Simulation summary

compound; symmetry; system; experimental value; functional; remark; result
rhombohedral KBiSeTe(11-20) surface; R3m; 6.6 Å film; -; DFT (LDA); doubtful: it includes the strain energy of another functional's geometry; surface energy 0.5 J/m2
monoclinic Ti3RhCo5Ir3; P2/m; -; -; mBEEF; -; computed band gap 0.0 eV
orthorhombic V3C(100) surface; Pmmn; 8.3 Å film; -; DFT-PBEsol; -; "density of states within about 0.2 eV of the Fermi level 0.949 states/eV per atom; spin polarisation near the Fermi level -26.62 %; largest spin moment on one atom 0.708 μB"
trigonal Ti6In2N(10-10) surface; P-3m1; 20.4 Å film; -; HSE12s; doubtful: it includes the strain energy of another functional's geometry; surface energy 1.7 J/m2
MgCrF6; P312; (11-20) surface, 9.6 Å film; -; DFT-PBEsol; -; surface energy 0.9 J/m2
tetragonal Hf5NbRh4(110) surface; P4/mmm; 7.0 Å film; -; MACE-MPA-0 (machine-learned potential); -; surface energy 1.6 J/m2
monoclinic Li3RuO4; P2/c; Cl-for-O substitution (next to 5 Li and 1 Ru), 1 in 16; -; r2SCAN-L; -; "computed widest gap near the Fermi level 0.523 eV; computed gap between filled and empty levels 0.523 eV"
cubic SmTl(110) surface; Pm-3m; 8.2 Å film; -; PET-OMat-S (machine-learned potential); -; surface energy 0.7 J/m2
tetragonal Y4ZnAl3; P4/mmm; -; -; DFT-r2SCAN; -; formation energy -0.5 eV/atom
Li2BaTiO4; I-42m; neutral Ti-on-Li antisite, 32-atom cell; -; DFT-HSE06; -; "computed widest gap near the Fermi level 4.026 eV; computed gap between filled and empty levels 1.076 eV; net spin moment of the cell 1 μB; largest spin moment on one atom 0.689 μB"
tetragonal UCuSb2; P4/nmm; -; -; N12; -; "density of states within about 0.2 eV of the Fermi level 1.564 states/eV per atom; spin polarisation near the Fermi level 81.99 %; largest spin moment on one atom 2.310 μB"
orthorhombic Rh2Si(001) surface; Pnma; 11.1 Å film; -; DFT-HSE06; -; work function 4.7 eV
orthorhombic Ti3AuAl2(010) surface; Cmmm; 5.9 Å film; -; DFT-PBEsol; -; density of states within about 0.2 eV of the Fermi level 1.425 states/eV per atom
monoclinic HfVSi2O7; C2; F-for-O substitution (site 1 of 4), 1 in 21; -; DFT-PBEsol; -; substitution energy 2.4 eV
orthorhombic Ca3Pd2Au(010) surface; Cmmm; 14.8 Å film; -; DFT-r2SCAN; -; computed band gap 0.0 eV
trigonal Mg6Pd2Zn(11-20) surface; P-3m1; 6.9 Å film; -; DFT-HSE06; -; computed band gap 0.0 eV
Ta5W; Cmmm; neutral Ta-on-W antisite, 24-atom cell, Ta-rich; -; r2SCAN+SOC; doubtful: it includes the strain energy of another functional's geometry; formation energy 0.0 eV
orthorhombic PdIn2(010) surface; Fddd; 4.9 Å film; -; DFT-r2SCAN; -; "mean distance to the nearest neighbour 2.698 Å; distance between the film's outermost nuclei 4.162 Å; shortest distance between two atoms 2.624 Å"
orthorhombic Ta2Zn3Al3; Pmmm; Ga-for-Zn substitution (next to 4 Al, 4 Ta and 4 Zn), 1 in 12; -; MACE-MPA-0 (machine-learned potential); -; substitution energy 0.1 eV
hexagonal HoH3O3; -; -; net moment 1.09 μB/atom (along c, by magnetisation measurements, on a single crystal); mTASK; -; magnetic moment 0.6 μB/atom
tetragonal ThCuAsO(100) surface; P4/nmm; 7.9 Å film; -; SG4; -; density of states within about 0.2 eV of the Fermi level 0.326 states/eV per atom
Pd2PtAgO6; Cmmm; -; -; DFT-r2SCAN; -; mean distance from Pd to its 4 nearest neighbours 2.020 Å
UAs; Pm-3m; -; -; DFT-PBEsol; -; magnetic moment 1.3 μB/atom
VCo4Ga3; I4/mmm; (100) surface, 6.0 Å film; -; DFT-PBEsol; -; computed band gap 0.0 eV
cubic K2LiGaF6; Fm-3m; Ge-for-Ga substitution, 1 in 4; -; PBEsol+D3(BJ); -; "net spin moment of the cell 1 μB; largest spin moment on one atom 0.299 μB"
rhombohedral Hf5N4; R-3m; C-for-N substitution (site 2 of 2), 1 in 16; -; MACE-MPA-0 (machine-learned potential); -; substitution energy 1.1 eV
cubic ZrFeRhGa(110) surface; F-43m; 8.6 Å film; -; MACE-MPA-0 (machine-learned potential); -; surface energy 1.6 J/m2
Ca2AgAuAs2; P-6m2; -; -; PET-MAD-S 1.6 (machine-learned potential); -; "elastic constant C44 24.06 GPa; Poisson's ratio (Hill average) 0.286; longitudinal speed of sound in a polycrystal 3.909 km/s; transverse speed of sound in a polycrystal 2.139 km/s; elastic Debye temperature 251.9 K"
Gd2Si2O7; P21/c; (010) surface, 16.5 Å film; -; vdW-DF2; -; electron affinity 3.8 eV
tetragonal NbV2Mo; P4/mmm; -; -; DFT-HSE06; doubtful: it includes the strain energy of another functional's geometry; formation energy 0.0 eV/atom
tetragonal KTlTe2; I4/mcm; Sb-for-Te substitution, 1 in 16; -; PET-OMat-S (machine-learned potential); -; substitution energy 1.4 eV
trigonal TaTi2C3(11-20) surface; P-3m1; 9.2 Å film; -; optB88-vdW; doubtful: it includes the strain energy of another functional's geometry; surface energy 3.9 J/m2